First-principles data

ZnAl in R-3m was studied in BEEF-vdW, where its mean atomic volume equals 16.0 Å3/atom. Within SevenNet-l3i5 (machine-learned potential), NbPdGa in I4mm, tetragonal is found to have a mean atomic volume of 16.0 Å3/atom. Sc2NS in P63/mmc, hexagonal was studied in DFT-r2SCAN, where its mean atomic volume equals 14.4 Å3/atom. Within MACE-MPA-0 (machine-learned potential), RuCu2 in Cmcm, orthorhombic is found to have a mean atomic volume of 12.7 Å3/atom. RuWO4 in I41md, tetragonal was studied in MACE-MPA-0 (machine-learned potential), where its mean atomic volume equals 11.4 Å3/atom. Within MACE-MPA-0 (machine-learned potential), HfMo in Cmme, orthorhombic is found to have a mean atomic volume of 18.8 Å3/atom. As measured, unstrained Li3Tl (Fm-3m) has a volume of 18.55 Å³/atom (diffraction). Within SCAN, Li3Tl in Fm-3m, cubic (-0.5% isotropic strain within the (111) plane) is found to have a mean atomic volume of 17.6 Å3/atom. Within DFT (LDA), HgCuSTe in R3m, rhombohedral is found to have a mean atomic volume of 23.1 Å3/atom. Within PET-MAD-S 1.6 (machine-learned potential), ordered Hg0.5Zn0.5SnTe2 in C2/m, monoclinic is found to have a mean atomic volume of 28.9 Å3/atom. Li2CrInO4 in C2/m, monoclinic was studied in DFT-r2SCAN, where its mean atomic volume equals 9.9 Å3/atom. ordered Sr0.5Ca0.5Mg2SiSn in Amm2, orthorhombic was studied in BEEF-vdW, where its mean atomic volume equals 25.2 Å3/atom. FePdNi in I4mm, tetragonal was studied in mBEEF, where its mean atomic volume equals 12.5 Å3/atom. CaAg2Te2 in P-3m1, trigonal was studied in DFT (LDA), where its mean atomic volume equals 25.2 Å3/atom. Within DFT-r2SCAN, La2Pt2Mg in Immm is found to have a mean atomic volume of 23.9 Å3/atom. Within rVV10, VSe2 in R3m, rhombohedral (under 2 GPa pressure) is found to have a mean atomic volume of 20.0 Å3/atom. CsRbH2I4 in I422 was studied in DFT (LDA), where its mean atomic volume equals 35.7 Å3/atom. TiMo6Ga in Amm2 was studied in r²SCAN+SOC, where its mean atomic volume equals 15.6 Å3/atom. Within DFT-r2SCAN, Cs2PbCl2At2 in I4/mmm, tetragonal is found to have a mean atomic volume of 45.7 Å3/atom. When BaCl2 (Fm-3m) is measured, the volume is 32.95 Å³/atom (diffraction). Fe2P-type BaCl2 was studied in r²SCAN+D3(BJ)-ATM, where its mean atomic volume equals 29.0 Å3/atom. ordered In0.6Al0.4P0.8Sb0.2 in R3m, rhombohedral was studied in DFT-r2SCAN, where its mean atomic volume equals 25.4 Å3/atom. In experiments on TiSe (P63/mmc), the volume is 17.06 Å³/atom (diffraction). TiSe in P-6m2, hexagonal was studied in HSE12, where its mean atomic volume equals 16.5 Å3/atom. GaVO4 in C2/m, monoclinic was studied in DFT-r2SCAN, where its mean atomic volume equals 11.3 Å3/atom. Within DFT-HSE06, FeNi7 in Fm-3m, cubic is found to have a mean atomic volume of 11.1 Å3/atom. As measured, SiC (27-layer polytype, R3m) has a volume of 10.34 Å³/atom (diffraction). 4H-SiC in P63mc, hexagonal was studied in DFT-r2SCAN, where its mean atomic volume equals 10.3 Å3/atom.